DFT results

Within DFT (r2SCAN), B2 RuGa in Pm-3m is found to have a DOS within ~0.2 eV of E_F of 0.860 states/eV per atom, a Fermi velocity averaged over the Fermi surface of 4.965 10⁵ m/s, a G_Hill of 103.2 GPa, a VRH Young's modulus of 268.9 GPa, a second-order elastic constant C11 of 332.1 GPa and a second-order elastic constant C12 of 173.6 GPa. tetragonal sodium aluminum silicide NaAlSi in P4/nmm was studied in DFT (PBEsol), where its DOS within ~0.2 eV of E_F equals 0.141 states/eV per atom. monoclinic TiZrSiGe in Pm (under an applied pressure of 4 GPa) was studied in DFT (PBE), where its DOS within ~0.2 eV of E_F equals 0.509 states/eV per atom. Within DFT (r2SCAN), monoclinic lanthanum titanium silicide LaTi3Si4 in Pm (-3.6% isotropic strain within the (010) plane) is found to have a DOS within ~0.2 eV of E_F of 0.563 states/eV per atom, an energy difference ΔE with respect to the unstrained lattice of 29.64 meV atom⁻¹ and a mean in-plane stress σ_∥ (positive = tensile) of -7.509 GPa. Within RPBE, tetragonal Fe-Co-Pd compound Fe5Co4Pd in P4/m (-2.4% strain applied along the [110] axis) is found to have a DOS within ~0.2 eV of E_F of 0.731 states/eV per atom, a spin polarization around the Fermi energy of -56.66 % and a highest spin moment of any atom of 2.715 Bohr magnetons. Within DFT (PBEsol), monoclinic Au-Al-Bi compound AuAl2Bi2 in C2/c (-0.5% strain applied along the [001] axis) is found to have a DOS within ~0.2 eV of E_F of 0.348 states/eV per atom, an energy difference ΔE with respect to the unstrained lattice of 0.091 meV atom⁻¹ and an applied uniaxial stress (σ > 0 for tension) of -0.440 GPa. rock-salt indium(II) selenide was studied in optB86b-vdW, where its DOS within ~0.2 eV of E_F equals 0.502 states/eV per atom, its Fermi velocity averaged over the Fermi surface equals 8.397 10⁵ m/s and its energy relative to the R3m phase equals 28.07 meV atom⁻¹. tetragonal Fe2SSe in P4/nmm (+3% isotropic strain within the (001) plane) was studied in PW91 (remark: doubtful), where its DOS within ~0.2 eV of E_F equals 0.632 states/eV per atom. L12 trinickel silicide was studied in WC, where its DOS within ~0.2 eV of E_F equals 0.551 states/eV per atom and its Fermi velocity averaged over the Fermi surface equals 1.509 10⁵ m/s. monoclinic lithium cobalt oxide LiCo2O4 in P2/m was studied in DFT (PBE), where its DOS within ~0.2 eV of E_F equals 0.553 states/eV per atom, its spin polarization around the Fermi energy equals -89.38 % and its highest spin moment of any atom equals 0.442 Bohr magnetons. Within DFT (PBEsol), rhombohedral Fe-Ga-Bi compound Fe3GaBi in R-3m is found to have a DOS within ~0.2 eV of E_F of 0.598 states/eV per atom, a spin polarization around the Fermi energy of 4.78 % and a highest spin moment of any atom of 2.156 Bohr magnetons. Within DFT (PBE), rock-salt TiN in Fm-3m is found to have a DOS within ~0.2 eV of E_F of 0.427 states/eV per atom and a Fermi velocity averaged over the Fermi surface of 6.995 10⁵ m/s. HfZr3Si4 in Pm was studied in DFT (PBEsol), where its DOS within ~0.2 eV of E_F equals 0.256 states/eV per atom. orthorhombic hafnium nickel silicide HfNiSi2 in Pmma was studied in DFT (PBEsol), where its DOS within ~0.2 eV of E_F equals 0.443 states/eV per atom. hexagonal molybdenum rhenium selenide MoReSe4 in P-6m2 was studied in rev-vdW-DF2, where its DOS within ~0.2 eV of E_F equals 0.592 states/eV per atom, its spin polarization around the Fermi energy equals 9.97 % and its highest spin moment of any atom equals 0.285 Bohr magnetons. Within DFT (r2SCAN), trigonal Si3C2Ge in P3m1 (under an applied pressure of 2 GPa) is found to have a DOS within ~0.2 eV of E_F of 0.228 states/eV per atom. Within PW91, PtMn3 in Pm-3m (remark: not the ground state) is found to have a DOS within ~0.2 eV of E_F of 1.124 states/eV per atom, a spin polarization around the Fermi energy of 13.94 % and a highest spin moment of any atom of 0.824 Bohr magnetons. When it is measured, the ordered moment is 3 μB (for Mn, give or take 0.3, at 77 K, by neutron diffraction, on a powder). AuCu3-type YIn3 in Pm-3m was studied in DFT (r2SCAN), where its DOS within ~0.2 eV of E_F equals 0.420 states/eV per atom and its Fermi velocity averaged over the Fermi surface equals 7.581 10⁵ m/s. Within DFT (PBEsol), rhombohedral copper gold zinc germanide CuAuZn2Ge2 in R3m (-1% strain applied along the [0001] axis) is found to have a DOS within ~0.2 eV of E_F of 0.305 states/eV per atom, an energy difference ΔE with respect to the unstrained lattice of 0.525 meV atom⁻¹ and an applied uniaxial stress (σ > 0 for tension) of -0.741 GPa. Within DFT (PBEsol), cubic Lu-Mg compound LuMg2 in Fd-3m is found to have a DOS within ~0.2 eV of E_F of 0.935 states/eV per atom. BaIrO3 in Pm-3m was studied in r2SCAN+SOC, where its DOS within ~0.2 eV of E_F equals 0.586 states/eV per atom. tetragonal yttrium ruthenium germanide YRu2Ge2 in I4/mmm was studied in DFT (r2SCAN), where its DOS within ~0.2 eV of E_F equals 0.466 states/eV per atom. cubic Ru-Co-Sn compound Ru2CoSn in Fm-3m was studied in DFT (PBEsol), where its DOS within ~0.2 eV of E_F equals 1.589 states/eV per atom, its Fermi velocity averaged over the Fermi surface equals 2.055 10⁵ m/s, its spin polarization around the Fermi energy equals -25.32 %, its G_Hill equals 74.05 GPa, its VRH Young's modulus equals 199.5 GPa and its second-order elastic constant C11 equals 281.7 GPa. tetragonal Pt-Ag-Cu-In compound Pt4AgCuIn2 in P4/mmm (-3% strain applied along the [110] axis) was studied in DFT (LDA), where its DOS within ~0.2 eV of E_F equals 0.246 states/eV per atom, its energy difference ΔE with respect to the unstrained lattice equals 10.56 meV atom⁻¹ and its applied uniaxial stress (σ > 0 for tension) equals -7.568 GPa. Within DFT (PBE), orthorhombic W-Mo compound WMo in Cmmm (+3% isotropic strain within the (010) plane) is found to have a DOS within ~0.2 eV of E_F of 0.556 states/eV per atom, a Fermi velocity averaged over the Fermi surface of 7.537 10⁵ m/s, an energy difference ΔE with respect to the unstrained lattice of 38.15 meV atom⁻¹ and a mean in-plane stress σ_∥ (positive = tensile) of 12.77 GPa. Within DFT (PBEsol), RuNi2Sn in Fm-3m is found to have a DOS within ~0.2 eV of E_F of 1.385 states/eV per atom and a Fermi velocity averaged over the Fermi surface of 1.518 10⁵ m/s. trigonal Hf2SSe2Te in P3m1 was studied in rev-vdW-DF2, where its DOS within ~0.2 eV of E_F equals 0.350 states/eV per atom. monoclinic Ba-Zr-Al compound BaZrAl8 in C2/m (+2.4% strain applied along the [010] axis) was studied in DFT (r2SCAN), where its DOS within ~0.2 eV of E_F equals 0.351 states/eV per atom and its applied uniaxial stress (σ > 0 for tension) equals 1.673 GPa. tetragonal copper(II) oxide in P4_2/mmc (-2.25% isotropic strain within the (001) plane) was studied in DFT (LDA), where its DOS within ~0.2 eV of E_F equals 0.560 states/eV per atom, its Fermi velocity averaged over the Fermi surface equals 3.034 10⁵ m/s, its energy difference ΔE with respect to the unstrained lattice equals 7.194 meV atom⁻¹ and its mean in-plane stress σ_∥ (positive = tensile) equals -4.722 GPa. Within DFT (PBE), cubic calcium vanadium oxide CaVO3 in Pm-3m (using the CaSnO3 cell parameters) is found to have a DOS within ~0.2 eV of E_F of 0.406 states/eV per atom, a spin polarization around the Fermi energy of 83.77 % and a highest spin moment of any atom of 1.006 Bohr magnetons. Within DFT (PBE), cubic VSrO3 in Pm-3m (-1.5% isotropic strain within the (110) plane) is found to have a DOS within ~0.2 eV of E_F of 0.333 states/eV per atom and a mean in-plane stress σ_∥ (positive = tensile) of -5.753 GPa. trigonal Pt3SSe5 in P3m1 (+3% isotropic strain within the (0001) plane) was studied in rev-vdW-DF2, where its DOS within ~0.2 eV of E_F equals 0.235 states/eV per atom, its energy difference ΔE with respect to the unstrained lattice equals 19.25 meV atom⁻¹ and its mean in-plane stress σ_∥ (positive = tensile) equals 5.082 GPa.